First-principles data

Formula & Space group & Theory & Result & lab value \\
\hline
tetragonal ZrO$_{2}$ & I4/m & HSE06 hybrid DFT & computed band gap 5.85 eV & ZrO2 (phase not stated): band gap = 5.8 eV (gate oxide) \\
hexagonal TmMg$_{3}$TlPb$_{3}$ & P6$_{3}$/mmc & r2SCAN meta-GGA & volume per atom 26.1 A^3/atom & - \\
tetragonal Mg$_{2}$MnO$_{3}$ & I4/mmm & r2SCAN meta-GGA & maximum atomic magnetic moment μ$_{max}$ 4.11 μB; volume magnetization μ$_{0M}$ 0.00 T; energy of the lowest non-ferromagnetic order relative to the ferromagnetic state -94 meV per magnetic atom & - \\
hexagonal KCdAs & P6$_{3}$/mmc & HSEsol & formation enthalpy -0.46 eV atom⁻¹ & - \\
orthorhombic SrBeAs$_{2}$ & Imm2 & r2SCAN meta-GGA & net magnetization 0.00 Bohr magnetons per atom & - \\
hexagonal AgI & P6$_{3}$mc & r2SCAN+rVV10 & volume per atom 31.8 A^3/atom & AgI (P6mm): volume = 34.45 Å³/atom (diffraction) \\
GdNi4As2 & P42/mnm & r2SCAN meta-GGA & maximum atomic magnetic moment μ$_{max}$ 7.04 μB; volume magnetization μ$_{0M}$ 0.00 T; absolute value of the spin polarization at E$_{F}$ 0.0 %; energy of the lowest non-ferromagnetic order relative to the ferromagnetic state -7 meV per magnetic atom & - \\
rhombohedral CaNiPt$_{3}$O$_{8}$ & R-3m & PBEsol+DMFT at 600 K, paramagnetic & largest unscreened (instantaneous) local moment along one axis within DMFT 1.92 μB; maximum single-axis long-lived local moment of the paramagnetic phase from DMFT 1.9 μB; computed energy gap of the paramagnetic state from dynamical mean-field theory 2.3 eV & - \\